MnRbSb (P4/nmm) (biaxially strained by -1.5% in the (001) plane) was studied in PBEsol, where its mean atomic volume equals 29.3 Å3/atom. Experimentally, unstrained MnRbSb (P4/nmm) has a volume of 31.60 Å³/atom (diffraction).